Computed values

HSEsol run on Sc₂InAlN₄ (Cmmm) finished: calculated lowest direct band-gap energy E_dir = 2.010 eV
PBEsol run on Ti5Mo2C3N4 (Imm2), +3% biaxial strain in the (100) plane, other dimensions held finished: mean NN distance = 2.137 Å, shortest C–neighbor distance in the first coordination shell = 2.102 Å, distance from carbon to the furthest atom in its first coordination sphere = 2.230 Å
r2SCAN run on VWS₂Se₂ (P-6m2) finished: density of states within about 0.2 eV of the Fermi energy = 0.263 states/eV per atom, spin polarization around the Fermi energy = -46.57 %, maximum atom-resolved spin moment = 0.970 μ_B
SevenNet-0 (machine-learned potential) run on YPbPS (P4/mmm), +2.4% (001) biaxial strain finished: lowest Γ-point phonon frequency excluding acoustic modes (imaginary reported as negative) = 27.61 cm-1
SevenNet-0 (machine-learned potential) run on EuSrS2 (P4/mmm) finished: cell volume per atom = 27.0 Å^3/atom
EAM (force field) run on CoPt₂Ni (Pmmm), -3% (001) biaxial strain finished: cell volume per atom = 12.4 Å^3/atom
PW91 run on Ni₂TaSi (P4mm) finished: density of states within about 0.2 eV of the Fermi energy = 0.746 states/eV per atom, average vF = 3.496 10⁵ m/s
PBE run on CrZr₃N₄ (R-3m) finished: cell volume per atom = 11.3 Å^3/atom
PBE run on cubic GeSe finished: cell volume per atom = 22.7 Å^3/atom; vs experimental value: GeSe (Pnma): volume = 22.91 Å³/atom (diffraction)
PBE run on FePtGe2 (P21) finished: shortest Fe–neighbor distance in the first coordination shell = 2.424 Å, distance from iron to the furthest atom in its first coordination sphere = 2.684 Å
PBEsol run on Fe₂NiCu₂ (Immm) finished: formation energy = 0.10 eV/atom
SevenNet-l3i5 (machine-learned potential) run on HfZrW2Si2 (P-62m) finished: cell volume per atom = 16.7 Å^3/atom
LDA run on BaPbZr₂O₆ (P4/mmm), -3% uniaxial deformation along [110] finished: cell volume per atom = 14.0 Å^3/atom
PET-OMat-S (machine-learned potential) run on Mn₃FeCo₁₂ (P4/mmm) finished: compression modulus = 150 GPa
HSE06 run on Tl₃VSe₄ (I-43m) finished: calculated lowest direct band-gap energy E_dir = 2.427 eV
MACE-MPA-0 (machine-learned potential) run on Ti₂TaNbCo₈ (R3m) finished: single-crystal elastic constant C44 = 65.11 GPa, ν (Hill average) = 0.346, polycrystalline longitudinal elastic wave velocity vl = 5.773 km/s, transverse elastic wave velocity in the polycrystal = 2.804 km/s, Debye temperature derived from elastic moduli = 403.0 K